Simulation summary

HSEsol run on Y2OsNiSi4 [Pm] finished: density of states within about 0.4 eV of the Fermi level = 0.362 states/eV per atom
HSE06 run on SrGa2B2O7 [R32], Al substituting for B, 1 in 8 finished: computed widest gap near the Fermi level = 5.495 eV, computed gap between filled and empty levels = 5.495 eV
r²SCAN run on Zr2InC [R-3m] finished: lattice constant a = 3.360 Å, lattice constant c = 22.53 Å
r²SCAN run on Sc6HfZr [Pmm2] finished: formation energy = 0.01 eV/atom
PBEsol run on RhAsSe [P213] finished: longitudinal speed of sound in a polycrystal = 5.747 km/s, transverse speed of sound in a polycrystal = 3.301 km/s, elastic Debye temperature = 422.1 K
PET-OMat-S (machine-learned potential) run on Ti2NbCN2 [I4mm], (100) surface, 9.1 Å film finished: surface energy = 2.63 J/m2
HSE06 run on CaCu4Zn4, (101) film, about 11 Å thick (on the ordered crystal's own axes), with Li for the outermost Cu finished: work function = 3.28 eV
r²SCAN+rVV10 run on Zr3O [R-3c], (10-10) face, 8.1 Å film finished: computed band gap = 0.00 eV
PBEsol run on In4GaAlAs6 [C222], Sn_In defect (site 1 of 2), 1 in 8 (remark: doubtful: it relaxed to a cell whose proportions differ from the given one's by over 8%) finished: substitution energy = 0.73 eV
r²SCAN-L run on Ta2NbWSe8 [Pmm2] finished: density of states within about 0.4 eV of the Fermi level = 0.561 states/eV per atom
HSE06 run on Sr4Mg5La [P4/mmm], (110) surface, 11.5 Å film finished: computed band gap = 0.00 eV
HSE06 run on PdZn8 [I4/mmm], Li substituting for Zn (next to 2 Pd and 10 Zn), 1 in 24 (remark: doubtful: it includes the strain energy of another functional's geometry) finished: substitution energy = -0.72 eV
rev-vdW-DF2 run on Y4Ag2ZnAl [R-3m] (remark: doubtful: it includes the strain energy of another functional's geometry) finished: formation energy = -0.38 eV/atom
PBEsol run on Ga2PAs, (0001) film, about 13 Å thick finished: work function = 4.18 eV
PBEsol run on GaAlNP [Pmc21] (remark: without LO-TO splitting) finished: highest zone-center phonon frequency = 692 cm-1
SCAN+rVV10 run on α-lead dioxide [Pbcn], Mg_Pb defect, 12.5% Mg finished: net spin moment of the cell = 2.031 μB, largest spin moment on one atom = 0.441 μB
HISS run on Y6AlTe2 [P-62m] finished: computed band gap = 0.00 eV
rev-vdW-DF2 run on 2H-molybdenum ditelluride [P63/mmc], As_Mo defect, 1 in 8 finished: computed gap between filled and empty levels = 0.000 eV
r²SCAN run on InGaSTe [Pm], neutral In vacancy (next to 1 In and 3 Te), 32-atom cell finished: computed gap between filled and empty levels = 0.000 eV
HSE06 run on In2AlNAs2 [P3m1], (11-20) face, 7.9 Å film (remark: doubtful: it includes the strain energy of another functional's geometry) finished: surface energy = 0.45 J/m2
MS-PBEl run on Zr3C2Sn [P63/mmc], Mo substituting for Zr (3-fold site), 1 in 18 finished: density of states within about 0.4 eV of the Fermi level = 0.334 states/eV per atom
HSE03 run on ScTiN [Pnma], (100) surface, 10.6 Å film (remark: doubtful: the cells may differ in a second way, such as a distortion that only some of them made, so their differences needn't come from the stated change) finished: work function = 3.34 eV
r²SCAN+rVV10 run on Th3P4-type Pa3As4, As_i[0] defect, 28-atom cell finished: density of states within about 0.4 eV of the Fermi level = 1.359 states/eV per atom
PBEsol run on Au3Cu [Pmmm] finished: volume = 15.8 Å³/atom; vs expt.: Au3Cu (Pm-3m): volume 15.58 Å³/atom (diffraction)
r²SCAN+SOC run on Sr2Ag4SbAs3 [P-4m2], Va_Sr[0] defect, 30-atom cell, from the pure elements (remark: doubtful: it includes the strain energy of another functional's geometry) finished: formation energy = 3.93 eV
HSE06 run on LaB2C [R-3m] finished: computed band gap = 0.00 eV
vdW-DF2 run on Sr2Ca3LaTe6 [C2/m], Ba_Sr defect, 1 in 6 finished: density of states within about 0.4 eV of the Fermi level = 0.483 states/eV per atom
PBEsol run on Sr2H3NO6 [P-62m], Ba substituting for Sr, 1 in 4 finished: substitution energy = 0.23 eV
r²SCAN+SOC run on PoSe3 [Im-3m] finished: computed band gap = 0.00 eV
HSE06 run on In6P5As [C2], Va_In[0] defect (site 1 of 3), 36-atom cell, from the pure elements (remark: doubtful: it includes the strain energy of another functional's geometry) finished: formation energy = 5.55 eV
r²SCAN run on Mg2Ga [P-62m], Al_Mg defect (next to 6 Ga and 6 Mg), 1 in 24 finished: density of states within about 0.4 eV of the Fermi level = 0.394 states/eV per atom
PBEsol+SOC run on Ru5Co4Ni [P4/m] finished: density of states within about 0.4 eV of the Fermi level = 1.356 states/eV per atom, largest spin moment on one atom = 0.742 μB, largest orbital moment on one atom, in size = 0.028 μB